{"compound": "Hg2MgTe3", "space_group": "Cmc21, no. 36", "method": "DFT-r2SCAN", "frequency of the lowest Γ-point optical mode (negative values denote imaginary frequencies) [cm-1]": 19.27}
{"compound": "RuW3", "space_group": "Pm-3n, no. 223", "method": "DFT (LDA)", "formation energy from the elements [eV atom⁻¹]": 0.08}
{"compound": "PtTa4", "space_group": "Fmmm, no. 69", "method": "BEEF-vdW", "D(E) averaged from about 0.4 eV below to about 0.4 eV above EF [states/eV per atom]": 1.026}
{"compound": "Hf3ZrV4Ge4", "space_group": "I4mm", "method": "vdW-DF2", "theoretical band gap Eg [eV]": 0.00}
{"compound": "CuGeSb", "space_group": "P213, no. 198", "method": "DFT-HSE06", "formation energy from the elements [eV atom⁻¹]": 0.23}
{"compound": "EuMg2As2", "space_group": "P-3m1, no. 164", "method": "DFT-r2SCAN", "frequency of the lowest Γ-point optical mode (negative values denote imaginary frequencies) [cm-1]": 98.00}
{"compound": "SnCuInS3", "space_group": "P21/m, no. 11", "method": "DFT-PBEsol", "volume [Å^3/atom]": 19.9}
{"compound": "Mg4ZnO5", "space_group": "Immm", "system": "at 4 GPa", "method": "WC", "theoretical band gap Eg [eV]": 3.38}
{"compound": "cubic perovskite CsCaCl3", "space_group": "Pm-3m", "method": "DFT-PBEsol", "formation energy from the elements [eV atom⁻¹]": -2.36}
{"compound": "ordered Cd0.75Hg0.25Se", "space_group": "R3m, no. 160", "method": "DFT-r2SCAN", "frequency of the lowest Γ-point optical mode (negative values denote imaginary frequencies) [cm-1]": 20.64, "300 K lattice thermal conductivity (LTC) transverse to the c axis [W/m-K]": 1.893}
{"compound": "ordered Sn0.6Si0.2Ge0.2", "space_group": "R3m, no. 160", "method": "optB88-vdW", "formation energy from the elements [eV atom⁻¹]": 0.10}
{"compound": "In4ScLuS8", "space_group": "C2/m, no. 12", "system": "-2% equibiaxial strain in (010)", "method": "DFT-HSE06", "theoretical band gap Eg [eV]": 0.00}
{"compound": "WPd2", "space_group": "Immm", "method": "SevenNet-0 (machine-learned potential)", "formation energy from the elements [eV atom⁻¹]": -0.09}
{"compound": "CaZnGeS4", "space_group": "I-4", "method": "DFT-PBEsol", "formation energy from the elements [eV atom⁻¹]": -0.99}
{"compound": "NiO2F2", "space_group": "P-1, no. 2", "method": "HISS", "theoretical smallest direct gap [eV]": 2.704}
{"compound": "ZnPd8", "space_group": "I4/mmm, no. 139", "method": "PET-MAD-S 1.6 (machine-learned potential)", "polycrystalline shear modulus in the Voigt-Reuss-Hill approximation [GPa]": 41.19, "aggregate Young's modulus Y (VRH) [GPa]": 114.2, "c11 [GPa]": 242.8, "c12 [GPa]": 108.1, "c13 [GPa]": 154.2, "c33 [GPa]": 192.5}
{"compound": "lutetium titanate", "space_group": "C2/m, no. 12", "system": "-3% [001] uniaxial strain", "method": "r2SCAN+SOC", "theoretical band gap Eg [eV]": 4.08}
{"compound": "Ga2SbS4", "space_group": "I4/m, no. 87", "method": "optB86b-vdW", "remark": "doubtful: a missing or small moment may come from starting with too little spin, or none", "D(E) averaged from about 0.2 eV below to about 0.2 eV above EF [states/eV per atom]": 0.649}
{"compound": "tiemannite (mercury selenide)", "method": "BEEF-vdW", "volume [Å^3/atom]": 31.9, "experiment": "volume = 28.07 Å³/atom (diffraction)"}
{"compound": "Ta2Hf2CN", "space_group": "Cmmm, no. 65", "method": "DFT-PBEsol", "frequency of the lowest Γ-point optical mode (negative values denote imaginary frequencies) [cm-1]": -32.42}
{"compound": "V2HfC2", "space_group": "R-3m, no. 166", "method": "HSEsol", "volume [Å^3/atom]": 11.2}
{"compound": "cubic spinel cadmium indate", "system": "-0.5% [001] uniaxial strain", "method": "DFT-PBEsol", "volume [Å^3/atom]": 13.9, "experiment": "unstrained CdIn2O4 (Fd-3m): volume = 13.75 Å³/atom (diffraction)"}
{"compound": "AgIrCa2C", "space_group": "P4/mmm, no. 123", "method": "DFT-r2SCAN", "D(E) averaged from about 0.2 eV below to about 0.2 eV above EF [states/eV per atom]": 0.335}
{"compound": "ScSb3Se4Te2", "space_group": "Pm, no. 6", "method": "r2SCAN+D3(BJ)", "remark": "without LO-TO splitting", "ω_max(Γ) [cm-1]": 241}
{"compound": "ZrAuCuIn", "space_group": "F-43m", "method": "DFT-PBEsol", "intrinsic resistivity at 300 K [uOhm cm]": 27.1}
{"compound": "zinc-blende beryllium selenide", "method": "PET-OMat-S+D3(BJ) (machine-learned potential)", "volume [Å^3/atom]": 16.7}
{"compound": "Nb2Ta", "space_group": "Cmcm, no. 63", "method": "DFT-PBEsol", "remark": "without LO-TO splitting", "ω_max(Γ) [cm-1]": 204}
{"compound": "ordered Hf0.5Zr0.5NbV2Ge2", "space_group": "I4mm, no. 107", "method": "DFT-HSE06", "D(E) averaged from about 0.4 eV below to about 0.4 eV above EF [states/eV per atom]": 0.341}
{"compound": "L21 GaMnCo2", "system": "ε = +1.6% along [110], all other strain components zero", "method": "DFT-HSE06", "remark": "doubtful", "frequency of the lowest Γ-point optical mode (negative values denote imaginary frequencies) [cm-1]": 167.0}
{"compound": "HfZrZnIn", "space_group": "I4/mmm", "system": "at 5 GPa", "method": "DFT-HSE06", "D(E) averaged from about 0.2 eV below to about 0.2 eV above EF [states/eV per atom]": 0.617}
{"compound": "Ag3Cs2H5", "space_group": "C2/m, no. 12", "system": "lattice fixed to that of Cs2Na3H5", "method": "DFT-r2SCAN", "remark": "without LO-TO splitting", "ω_max(Γ) [cm-1]": 1538}
{"compound": "NiGeO3", "space_group": "R3c, no. 161", "method": "HLE16", "remark": "not the ground state", "electron effective mass m* [m0]": 3.32}